Computed values

| Compound | Symmetry | Case | Functional | Remark | Result | experimental value |
|---|---|---|---|---|---|---|
| Mg3Cu2P2S | P4/mmm | - | DFT-PBEsol | - | DOS within ~0.2 eV of EF 0.426 states/eV per atom | - |
| Mn₂Co₂N | P4/mmm | (110) in-plane biaxial strain of +2%, no out-of-plane cell relaxation | AM05 | - | DOS within ~0.2 eV of EF 1.184 states/eV per atom; near-EF spin polarization -27.84 %; maximum spin magnetic moment on a single atom 2.110 μB | - |
| Ti₂WMoSi₄ | Pmm2 | -1.5% (001) biaxial strain | DFT-r2SCAN | - | calculated band gap 0.00 eV | - |
| alpha-TiO | C2/m | - | DFT (LDA) | - | cell parameter a 9.140 angstrom; b 4.090 angstrom; lattice parameter c 5.712 angstrom; mass per unit volume 5.204 g/cm3; average nearest-neighbor distance 2.003 angstrom; angle between the a and c axes of the conventional cell 107.4 deg | a = 5.862, b = 4.143, c = 9.342 Å (monoclinic vacancy-ordered Ti5O5, A12/m1 setting, X-ray powder diffraction, on the paper's own axes), density = 4.93 g/cm³ (α, monoclinic, theoretical density) |
| InScSe₂ | I4/mcm | - | DFT (LDA) | - | mean atomic volume 25.0 Å³ per atom | - |
| AlB₅N₃P₃ | Amm2 | at 3 GPa | GFN1-xTB (tight binding) | - | mean atomic volume 11.8 Å³ per atom | - |
| Cd₂InGaO₅ | P6₃/mmc | +0.8% (101̄0) biaxial strain | DFT (LDA) | doubtful: the gap is so narrow that the bands may be crossed or inverted | calculated minimum direct energy gap 0.075 eV | - |
| ZrTa2 | Fd-3m | - | DFT-r2SCAN | without LO-TO splitting | highest optical phonon frequency at Γ 216 cm⁻¹ | - |
| PdFe | Pm3̄m | using the CoFe cell parameters | DFT-PBE | - | magnetic moment 1.62 μ_B/atom | unstrained PdFe (disordered fcc, Fm-3m): saturation moment per atom = 1.5 μB (298 K, atomically disordered) |
| KLaZr2O6 | P4/mmm | - | MACE-MPA-0 (machine-learned potential) | - | softest optical mode frequency at q = 0 (negative if unstable) -95.95 cm⁻¹ | - |
| SnGeGaSb₃Se₈ | Pm | - | PBE+D3(BJ) | - | mean atomic volume 24.1 Å³ per atom | - |
| Au₂O₃ | Fdd2 | - | DFT-PBEsol | - | cell parameter a 10.47 angstrom; b 12.82 angstrom; lattice parameter c 3.909 angstrom; mass per unit volume 11.19 g/cm3; average nearest-neighbor distance 1.979 angstrom | a = 10.52, b = 12.827, c = 3.838 Å (diffraction, on the paper's own axes), density = 10.61 g/cm³ |
| ZnSiS₃ | R3c | uniaxial strain ∥ [0001]: +2% | DFT-PBE | - | mean atomic volume 17.6 Å³ per atom | - |
| Al2PAs | Pm | - | PBE0 | - | calculated band gap 2.64 eV | - |
| SrPtIn₂ | Cmcm | [001], [100] shear strain component = +3% | PET-MAD-S 1.6 (machine-learned potential) | - | ΔE vs. the undeformed cell 3.674 meV atom⁻¹; shear component of the stress tensor 1.585 GPa | - |
| SrCdCr₄O₈ | Immm | - | DFT-r2SCAN | - | magnetic moment 0.86 μ_B/atom | - |